DFT results

r2SCAN+SOC gives a neutral S vacancy in Y8NSe3S3 (R-3m) (30-atom cell, from the pure elements) (remark: doubtful: it includes the strain energy of another functional's geometry) an E$_{f}$ of 4.84 eV.

WC gives a neutral P vacancy (V$_{\mathrm{P}}$) in Al$_{2}$PAs (No. 115) (32-atom supercell, elemental reference states) (remark: doubtful: it includes the strain energy of another functional's geometry) an E$_{f}$ of 4.21 eV.

DFT (PBEsol) gives Cl substituting for O in K2SO3 (P-3m1) (1 in 18) a total magnetic moment per cell of 1 Bohr magnetons and a highest spin magnetic moment among all atomic sites of 0.173 Bohr magnetons.

PBEsol+SOC gives RbCo$_{2}$Se$_{2}$ (rubidium cobalt selenide) (No. 139) a N(E) within ~0.4 eV of E$_{F}$ of 0.866 states/eV per atom, a highest spin magnetic moment among all atomic sites of 0.751 Bohr magnetons and a largest magnitude of the atomic orbital moment μ$_{L}$ of 0.017 Bohr magnetons. In experiments on it, the ordered moment is 0.59 μB (single crystal, for Co, SQUID-VSM magnetisation).

HISS predicts that the LuTeH(11-20) surface (No. 187) (7.7 Å thick) has an ionization energy of 5.69 eV.

AM05 gives a Sn-on-Si substitution (Sn$_{\mathrm{Si}}$) in orthorhombic Pt$_{3}$Si (on 1 of 8 sublattice sites) (remark: doubtful: it includes the strain energy of another functional's geometry) a substitutional energy of 1.48 eV.

PBEsol+SOC gives Co$_{8}$BC$_{3}$ (No. 12) a N(E) within ~0.4 eV of E$_{F}$ of 1.190 states/eV per atom, a highest spin magnetic moment among all atomic sites of 0.366 Bohr magnetons and a largest magnitude of the atomic orbital moment μ$_{L}$ of 0.019 Bohr magnetons.

HSE06 hybrid DFT predicts that a Te-on-S substitution (Te$_{\mathrm{S}}$) (site 1 of 3) in a sheet of Pt$_{2}$S$_{3}$Se (16.7% Te doping) has a computed maximum bandgap in the neighbourhood of the Fermi energy of 1.959 eV and a computed ε(lowest unoccupied) − ε(highest occupied) of 1.959 eV.

PBEsol+DMFT predicts that the W-Mn-Ru compound WMnRu$_{2}$ (No. 225) has a largest screened d-shell local moment in the paramagnetic phase of 3.739 Bohr magnetons and an instantaneous d-shell moment (maximum over sites) of 3.872 Bohr magnetons.

DFT-LDA predicts that a (100)-oriented surface of VCo$_{2}$NiSi$_{5}$ (vanadium cobalt nickel silicide) (No. 44) (3.7 Å thick) has a work function of 4.63 eV.

HSE06 hybrid DFT gives a neutral Si vacancy (next to 6 Au and 3 Y) in YAuSi (P31m) (27-atom cell) a N(E) within ~0.4 eV of E$_{F}$ of 0.228 states/eV per atom.

r2SCAN meta-GGA predicts that a (001)-oriented surface of Ba$_{5}$P$_{4}$ (barium phosphide) (No. 64) (16.7 Å thick) has an EA of 1.09 eV.

r2SCAN meta-GGA gives Ge substituting for As in Co2AsO4Cl (P21/m) (1 in 4) a substitutional energy of -0.31 eV.

r2SCAN meta-GGA predicts that a (10-10)-oriented surface of Sc-Ir-Ga compound Sc$_{3}$IrGa$_{5}$ (No. 189) (11.4 Å thick) has a ⟨d$_{NN}$⟩ of 2.611 Å, a film thickness (nucleus to nucleus) of 10.20 Å and a minimum nearest-neighbour distance of 2.549 Å.

HSE06 hybrid DFT gives a neutral H interstitial in Ta2AlC (R3m) (28-atom cell, from the pure elements) (remark: doubtful: it includes the strain energy of another functional's geometry) an E$_{f}$ of 0.18 eV.

HSE06 hybrid DFT predicts that a neutral N vacancy (V$_{\mathrm{N}}$) (site 1 of 5) in Ga$_{3}$Al$_{3}$N$_{5}$P (No. 6) (24-atom supercell, elemental reference states) (remark: doubtful: it includes the strain energy of another functional's geometry) has an E$_{f}$ of 4.52 eV.

vdW-DF-cx gives Hg$_{3}$ZnSe$_{4}$ (mercury zinc selenide) (No. 121) a computed ε(lowest unoccupied) − ε(highest occupied) of 0.000 eV.

r2SCAN meta-GGA gives a W-on-Zr substitution (W$_{\mathrm{Zr}}$) in ZrSi$_{2}$ (zirconium silicide) (No. 15) (on 1 of 10 sublattice sites) a substitutional energy of 2.91 eV.

DFT-LDA gives Cr$_{2}$GaC MAX phase a N(E) within ~0.4 eV of E$_{F}$ of 0.937 states/eV per atom.

HSE06 hybrid DFT predicts that a neutral Pb vacancy (V$_{\mathrm{Pb}}$) in PbSnSe$_{2}$ (lead tin selenide) (No. 2) (32-atom supercell, elemental reference states) (remark: doubtful) has an E$_{f}$ of 1.47 eV.

vdW-DF3-opt1 predicts that the (001) surface of CsBF4 (Pnma) (11.5 Å film) (remark: doubtful: it includes the strain energy of another functional's geometry) has a surface formation energy of 0.18 J m⁻².

rMS-RPBEl gives Ga$_{2}$Al$_{3}$AsSb$_{4}$ (No. 8) (remark: doubtful) an electron effective mass m* of 0.08 m_e.

DFT (PBEsol) predicts that the La$_{4}$SbSe$_{2}$S(110) surface (No. 74) (12.2 Å thick) has a work function of 2.79 eV.

HSE06 hybrid DFT predicts that a neutral As antisite on the Cr site (As$_{\mathrm{Cr}}$) in Cu$_{2}$Cr$_{3}$AsS$_{8}$ (No. 166) (28 atoms per supercell) has a total magnetic moment per cell of 12.79 Bohr magnetons and a highest spin magnetic moment among all atomic sites of 2.820 Bohr magnetons.

HSE06 hybrid DFT gives BiBO$_{3}$ (No. 14) a computed electronic band gap of 4.41 eV.

r2SCAN meta-GGA gives Y4Ag2ZnAl (R-3m) a cell volume per atom of 23.7 A^3/atom.

BEEF-vdW predicts that a Cu-on-Mg substitution (Cu$_{\mathrm{Mg}}$) (site 1 of 5) in Mg-In-Bi compound Mg$_{12}$In$_{3}$Bi (No. 123) (on 1 of 24 sublattice sites) (remark: doubtful) has a N(E) within ~0.4 eV of E$_{F}$ of 0.383 states/eV per atom.

r2SCAN meta-GGA predicts that a Si-on-Al substitution (Si$_{\mathrm{Al}}$) (next to 1 As and 3 P) in Ga$_{2}$AlPAs$_{2}$ (No. 156) (on 1 of 8 sublattice sites) has a cell length a of 3.959 Å, a c-axis length of 19.33 Å and a lattice volume change on a per-atom basis of -0.395 %.

mBEEF gives ZrTiB (zirconium titanium boride) (No. 8) a cell volume per atom of 14.9 A^3/atom.

r2SCAN meta-GGA predicts that a Sn-on-Ge substitution (Sn$_{\mathrm{Ge}}$) (site 2 of 3) in IrGe$_{4}$ (iridium germanide) (No. 152) (on 1 of 24 sublattice sites) has a cell length a of 6.260 Å, a c-axis length of 7.839 Å, an average distance from the dopant site to its 4 nearest neighbors of 2.688 Å and a lattice volume change on a per-atom basis of 1.473 %.

r2SCAN meta-GGA gives Ra$_{2}$IBr$_{7}$ (No. 1) a ΔH$_{f}$ of -1.64 eV per atom.

N12 gives neutral interstitial Li (Li$_{\mathrm{i}}$) in La-Y-Bi compound LaYBi$_{2}$ (No. 166) (28 atoms per supercell) a N(E) within ~0.4 eV of E$_{F}$ of 0.275 states/eV per atom.